{"compound": "CS2", "space_group": "Cmce", "system": "+3% biaxial strain in the (010) plane", "method": "HSE06+D3", "lattice constant a [Å]": 6.848, "lattice constant b [Å]": 5.408, "lattice constant c [Å]": 9.840, "density [g/cm³]": 1.388, "mean distance to the nearest neighbour [Å]": 1.543, "shortest distance from C to its first shell of neighbours [Å]": 1.543, "experiment": "CS2 (Cmce): a = 6.344, b = 5.524, c = 8.997 Å (single crystal, 143 K, single-crystal X-ray diffraction, on the paper's own axes); unstrained CS2 (Cmce): density 1.554 g/cm³"}
{"compound": "Hf2ZrTiO8", "space_group": "Pm, No. 6", "method": "HSE", "computed band gap [eV]": 5.07}
{"compound": "TcF6", "space_group": "P-31m, No. 162", "method": "r²SCAN+D3(BJ)", "density of states within about 0.2 eV of the Fermi level [states/eV per atom]": 1.678}
{"compound": "V2MoGe2", "space_group": "P4/mbm, No. 127", "system": "+2% biaxial strain parallel to (110), zero out-of-plane strain", "method": "HSE", "density of states within about 0.2 eV of the Fermi level [states/eV per atom]": 0.545, "energy relative to the unstrained cell [meV/atom]": 15.40, "mean in-plane stress, positive in tension [GPa]": 8.266}